First-principles data

Experiment gives SnSe (Fm-3m) a volume of 27.27 Å³/atom (diffraction). Calculations on NaCl-type tin(II) selenide with hybrid DFT (HSE06) yield a V/N of 27 Å3/atom.
Calculations on O8 Si2 Sn1 Zr1 (space group I4̄) (+3% biaxial strain in the (001) plane) with SevenNet-0 (machine-learned potential) yield a V/N of 10 Å3/atom.
Calculations on KNiO6I (space group P312) with LC-ωPBE yield a V/N of 14 Å3/atom.
Calculations on BaLaNS (space group Pca21) with MACE-MPA-0 (machine-learned potential) yield a V/N of 29 Å3/atom.